{"formula": "EuAl4", "sg": "I4/mmm, tetragonal", "xc": "DFT-PBE", "lattice constant a [Å]": 4.334, "lattice constant c [Å]": 11.22, "density [g/cm³]": 4.097, "mean distance to the nearest neighbour [Å]": 2.743, "experiment": "a = 4.411, c = 11.204 Å (single crystal, 188 K, single-crystal X-ray diffraction), density = 3.997 g/cm³ (X-ray density)"}
{"formula": "Y2Sc3N5", "sg": "C2/m, monoclinic", "case": "biaxially strained by -0.75% in the (001) plane", "xc": "DFT-PBEsol", "lattice constant a [Å]": 10.25, "lattice constant b [Å]": 4.620, "lattice constant c [Å]": 7.304, "density [g/cm³]": 5.151, "mean distance to the nearest neighbour [Å]": 2.250, "shortest distance from Y to its first shell of neighbours [Å]": 2.311}
{"formula": "WMoTe4", "sg": "Pmma", "case": "-0.5% uniaxial strain along [001]", "xc": "rVV10", "lattice constant a [Å]": 14.25, "lattice constant b [Å]": 3.603, "lattice constant c [Å]": 6.204, "density [g/cm³]": 8.239, "mean distance to the nearest neighbour [Å]": 2.763, "shortest distance from Mo to its first shell of neighbours [Å]": 2.764}
{"formula": "EuAuIn4", "sg": "Cmcm", "xc": "PBE+U", "lattice constant a [Å]": 4.719, "lattice constant b [Å]": 17.36, "lattice constant c [Å]": 7.665, "experiment": "a = 4.608, b = 17.045, c = 7.546 Å (296 K, diffraction, on the paper's own axes)"}
{"formula": "double perovskite Ba2FeMoO6", "sg": "Fm-3m, cubic", "case": "under uniaxial strain of -0.75% in the [111] direction", "xc": "DFT-PBEsol", "lattice constant a [Å]": 8.033, "density [g/cm³]": 6.694, "mean distance to the nearest neighbour [Å]": 2.135, "shortest distance from Ba to its first shell of neighbours [Å]": 2.831, "longest distance from Ba to its first shell of neighbours [Å]": 2.850, "mean transverse strain [%]": 0.188, "experiment": "unstrained Ba2FeMoO6 (cubic double perovskite, Fm-3m): a = 8.07 Å"}
{"formula": "Co2NiSi6", "sg": "I4/mmm, tetragonal", "case": "biaxially strained by -1.2% in the (001) plane", "xc": "DFT-PBE", "lattice constant a [Å]": 3.753, "lattice constant c [Å]": 16.39, "density [g/cm³]": 4.965, "mean distance to the nearest neighbour [Å]": 2.306, "shortest distance from Ni to its first shell of neighbours [Å]": 2.342, "longest distance from Ni to its first shell of neighbours [Å]": 2.342}
{"formula": "BiSb3S2Te4", "sg": "R3m, rhombohedral", "case": "biaxially strained by -2.4% in the (001) plane", "xc": "PBE+D3(BJ)", "lattice constant a [Å]": 4.080, "lattice constant c [Å]": 59.18, "density [g/cm³]": 6.708, "mean distance to the nearest neighbour [Å]": 2.898, "shortest distance from S to its first shell of neighbours [Å]": 2.700, "longest distance from S to its first shell of neighbours [Å]": 2.755}
{"formula": "NbCrSe2", "sg": "P-6m2, hexagonal", "xc": "DFT-PBEsol", "remark": "not the ground state", "lattice constant a [Å]": 3.374, "lattice constant c [Å]": 8.253, "density [g/cm³]": 6.181, "mean distance to the nearest neighbour [Å]": 2.480, "shortest distance from Nb to its first shell of neighbours [Å]": 2.570, "longest distance from Nb to its first shell of neighbours [Å]": 2.570}
{"formula": "InAlN2", "sg": "P3m1, trigonal", "case": "under uniaxial strain of +2.25% in the [1-100] direction", "xc": "DFT-PBEsol", "lattice constant a [Å]": 3.354, "lattice constant c [Å]": 5.417, "density [g/cm³]": 5.424, "mean distance to the nearest neighbour [Å]": 1.955, "shortest distance from Al to its first shell of neighbours [Å]": 1.870, "longest distance from Al to its first shell of neighbours [Å]": 2.012}
{"formula": "W2O5", "sg": "Cmmm, orthorhombic", "case": "biaxially strained by +0.5% in the (001) plane", "xc": "rev-vdW-DF2", "lattice constant a [Å]": 3.971, "lattice constant b [Å]": 12.20, "lattice constant c [Å]": 3.807, "density [g/cm³]": 8.058, "mean distance to the nearest neighbour [Å]": 1.919, "shortest distance from O to its first shell of neighbours [Å]": 1.881}
{"formula": "Re3B", "sg": "Cmcm", "case": "-2.4% uniaxial strain along [100]", "xc": "DFT-PBE", "lattice constant a [Å]": 2.835, "lattice constant b [Å]": 9.467, "lattice constant c [Å]": 7.407, "density [g/cm³]": 19.03, "mean distance to the nearest neighbour [Å]": 2.226, "shortest distance from Re to its first shell of neighbours [Å]": 2.213, "experiment": "Re3B (Cmcm): a = 2.89, b = 9.313, c = 7.258 Å (diffraction, on the paper's own axes); unstrained Re3B (Cmcm): density = 19.66 g/cm³ (X-ray density)"}
{"formula": "ScInGa2O6", "sg": "Cm, monoclinic", "xc": "DFT-PBE", "lattice constant a [Å]": 12.90, "lattice constant b [Å]": 3.237, "lattice constant c [Å]": 6.136, "density [g/cm³]": 5.265, "mean distance to the nearest neighbour [Å]": 1.954, "β of the conventional cell [°]": 103.4}
{"formula": "WGeSi", "sg": "P4/mmm, tetragonal", "xc": "DFT-PBEsol", "lattice constant a [Å]": 3.257, "lattice constant c [Å]": 8.014, "density [g/cm³]": 11.12, "mean distance to the nearest neighbour [Å]": 2.629}
{"formula": "Sn3SiO8", "sg": "R-3, rhombohedral", "case": "biaxially strained by -1% in the (0001) plane", "xc": "DFT-PBEsol", "lattice constant a [Å]": 6.838, "lattice constant c [Å]": 8.865, "density [g/cm³]": 7.107, "mean distance to the nearest neighbour [Å]": 1.892, "shortest distance from Si to its first shell of neighbours [Å]": 1.823, "longest distance from Si to its first shell of neighbours [Å]": 1.823}
{"formula": "CaZnO2", "sg": "P3m1", "case": "-2% biaxial strain in the (0001) plane", "xc": "DFT-PBEsol", "lattice constant a [Å]": 3.161, "lattice constant c [Å]": 15.56, "density [g/cm³]": 5.086, "mean distance to the nearest neighbour [Å]": 2.218, "shortest distance from O to its first shell of neighbours [Å]": 2.173, "longest distance from O to its first shell of neighbours [Å]": 2.320}
{"formula": "TiSi2O6", "sg": "C222", "case": "+1.2% biaxial strain in the (100) plane", "xc": "DFT (LDA)", "lattice constant a [Å]": 5.059, "lattice constant b [Å]": 9.481, "lattice constant c [Å]": 5.868, "density [g/cm³]": 2.360, "mean distance to the nearest neighbour [Å]": 1.638, "shortest distance from O to its first shell of neighbours [Å]": 1.611}